DFT results

PW91 run on GeSi3 (P3m1), +2.4% biaxial strain in the (0001) plane (remark: without LO-TO splitting) finished: ω_max(Γ) = 458 cm⁻¹; vs lab value: Si0.75Ge0.25 (diamond-type random alloy, Fd-3m): highest zone-centre phonon = 502 cm⁻¹ (film, 300 K, Raman scattering)
DFT (PBE) run on Ge1 Sb2 Te4, 2D form (remark: without LO-TO splitting) finished: ω_max(Γ) = 183 cm⁻¹
DFT (r2SCAN) run on C4 Hf1 Si3 (P3m1) finished: formation enthalpy = -0.25 eV atom⁻¹
DFT (PBE) run on Fe4 Sr1 Zr1 (F-43m), at a pressure of 4 GPa (remark: doubtful) finished: magnetization M = 1.21 μB per atom